Calculated properties

DFT (r2SCAN) predicts that tetragonal Bi<sub>2</sub>EuO<sub>4</sub>Cl (space group P4/mmm, no. 123) (remark: without LO-TO splitting) has a highest-frequency Γ mode without LO–TO splitting of 529 cm^-1.
DFT (r2SCAN) predicts that rhombohedral lithium tantalate (LiTaO<sub>3</sub>) (space group R3m, no. 160) (remark: has imaginary modes; without LO-TO splitting) has a highest-frequency Γ mode without LO–TO splitting of 703 cm^-1.
DFT (r2SCAN) gives trigonal actinium oxide (Ac<sub>2</sub>O<sub>3</sub>) (space group P-3m1, no. 164) (remark: without LO-TO splitting) a highest-frequency Γ mode without LO–TO splitting of 421 cm^-1.
DFT (r2SCAN) predicts that β-yttrium fluoride (remark: without LO-TO splitting) has a highest-frequency Γ mode without LO–TO splitting of 510 cm^-1. When it is measured, the highest zone-centre phonon is 514 cm⁻¹ (295 K, polarized Raman).
DFT (r2SCAN) gives ε-InAu<sub>3</sub> (remark: without LO-TO splitting) a highest-frequency Γ mode without LO–TO splitting of 149 cm^-1.
DFT (r2SCAN) gives cubic zirconium oxysulfide (remark: without LO-TO splitting) a highest-frequency Γ mode without LO–TO splitting of 579 cm^-1.
DFT (r2SCAN) gives DyAlO3 (space group Pnma) (remark: without LO-TO splitting) a highest-frequency Γ mode without LO–TO splitting of 742 cm^-1.
r2SCAN+rVV10 predicts that monoclinic Ba<sub>2</sub>TeSe<sub>5</sub> (space group Cm, no. 8) (remark: without LO-TO splitting) has a highest-frequency Γ mode without LO–TO splitting of 226 cm^-1.
r2SCAN+rVV10 gives monoclinic vanadium oxytrifluoride (VOF<sub>3</sub>) (space group P2<sub>1</sub>/c, no. 14) (remark: without LO-TO splitting) a highest-frequency Γ mode without LO–TO splitting of 1125 cm^-1.
r2SCAN+rVV10 predicts that monoclinic Rh<sub>2</sub>Te<sub>2</sub>IBr (space group Cm, no. 8) (remark: without LO-TO splitting) has a highest-frequency Γ mode without LO–TO splitting of 234 cm^-1.
r2SCAN+rVV10 predicts that trigonal CaCl<sub>2</sub>·6H<sub>2</sub>O (space group P321, no. 150) (remark: without LO-TO splitting) has a highest-frequency Γ mode without LO–TO splitting of 3657 cm^-1.
DFT (r2SCAN) gives monoclinic ScLu<sub>15</sub>O<sub>24</sub> (space group C2, no. 5) (remark: without LO-TO splitting) a highest-frequency Γ mode without LO–TO splitting of 621 cm^-1.
DFT (r2SCAN) gives ordered Ba0.5Sr0.5V2N4 (space group P-31m) (remark: without LO-TO splitting) a highest-frequency Γ mode without LO–TO splitting of 991 cm^-1.
DFT (r2SCAN) gives trigonal AlGaAg<sub>2</sub>O<sub>4</sub> (space group P-3m1, no. 164) (remark: without LO-TO splitting) a highest-frequency Γ mode without LO–TO splitting of 744 cm^-1.
r2SCAN+U gives monoclinic ZrNiPr<sub>2</sub>O<sub>6</sub> (space group P2<sub>1</sub>/c, no. 14) (remark: without LO-TO splitting) a highest-frequency Γ mode without LO–TO splitting of 684 cm^-1.
r2SCAN+U gives rhombohedral PtMn<sub>2</sub>Ba<sub>3</sub>O<sub>9</sub> (space group R-3m, no. 166) (remark: without LO-TO splitting) a highest-frequency Γ mode without LO–TO splitting of 690 cm^-1.
DFT (r2SCAN) gives monoclinic MgBi<sub>2</sub>S<sub>4</sub> (space group C2/m, no. 12) (remark: without LO-TO splitting) a highest-frequency Γ mode without LO–TO splitting of 334 cm^-1.
r2SCAN+U predicts that Cr<sub>2</sub>Mn<sub>3</sub>Si<sub>3</sub>O<sub>12</sub> garnet (remark: without LO-TO splitting) has a highest-frequency Γ mode without LO–TO splitting of 1013 cm^-1.
r2SCAN+U gives monoclinic Ni<sub>2</sub>Rb<sub>2</sub>TeO<sub>6</sub> (space group C2/m, no. 12) (remark: without LO-TO splitting) a highest-frequency Γ mode without LO–TO splitting of 643 cm^-1.
DFT (r2SCAN) gives SmZn12 (space group I4/mmm) (remark: without LO-TO splitting) a highest-frequency Γ mode without LO–TO splitting of 260 cm^-1.
DFT (r2SCAN) gives rhombohedral VInMg<sub>2</sub>O<sub>6</sub> (space group R3, no. 146) (remark: without LO-TO splitting) a highest-frequency Γ mode without LO–TO splitting of 742 cm^-1.
DFT (r2SCAN) predicts that ilmenite magnesium metastannate (remark: without LO-TO splitting) has a highest-frequency Γ mode without LO–TO splitting of 640 cm^-1.
r2SCAN+rVV10 gives orthorhombic TiGeTe<sub>4</sub> (space group Cmc2<sub>1</sub>, no. 36) (remark: without LO-TO splitting) a highest-frequency Γ mode without LO–TO splitting of 271 cm^-1.
r2SCAN+U predicts that rhombohedral iron chlorine boracite (Fe<sub>3</sub>B<sub>7</sub>O<sub>13</sub>Cl) (space group R3c, no. 161) (remark: without LO-TO splitting) has a highest-frequency Γ mode without LO–TO splitting of 1370 cm^-1.
DFT (r2SCAN) gives triclinic silver dichromate (Ag<sub>2</sub>Cr<sub>2</sub>O<sub>7</sub>) (space group P-1, no. 2) (remark: without LO-TO splitting) a highest-frequency Γ mode without LO–TO splitting of 979 cm^-1.
r2SCAN+U predicts that trigonal VAlInF<sub>6</sub> (space group P312, no. 149) (remark: without LO-TO splitting) has a highest-frequency Γ mode without LO–TO splitting of 568 cm^-1.
r2SCAN+U gives trigonal VTaMnO<sub>6</sub> (space group P-31c, no. 163) (remark: has imaginary modes; without LO-TO splitting) a highest-frequency Γ mode without LO–TO splitting of 747 cm^-1.
r2SCAN+rVV10 gives rhombohedral Ga<sub>2</sub>MgTe<sub>4</sub> (space group R-3m, no. 166) (remark: without LO-TO splitting) a highest-frequency Γ mode without LO–TO splitting of 263 cm^-1.
DFT (r2SCAN) predicts that orthorhombic lithium gallate (LiGaO<sub>2</sub>) (space group Pna2<sub>1</sub>, no. 33) (remark: without LO-TO splitting) has a highest-frequency Γ mode without LO–TO splitting of 715 cm^-1.
DFT (r2SCAN) gives Ru7B3 (space group P63mc) (remark: without LO-TO splitting) a highest-frequency Γ mode without LO–TO splitting of 650 cm^-1.
DFT (r2SCAN) predicts that triclinic Ag<sub>2</sub>BaSiSeS<sub>3</sub> (space group P1, no. 1) (remark: without LO-TO splitting) has a highest-frequency Γ mode without LO–TO splitting of 510 cm^-1.
DFT (r2SCAN) gives monoclinic RhBa<sub>2</sub>OF<sub>6</sub> (space group Cc, no. 9) (remark: without LO-TO splitting) a highest-frequency Γ mode without LO–TO splitting of 687 cm^-1.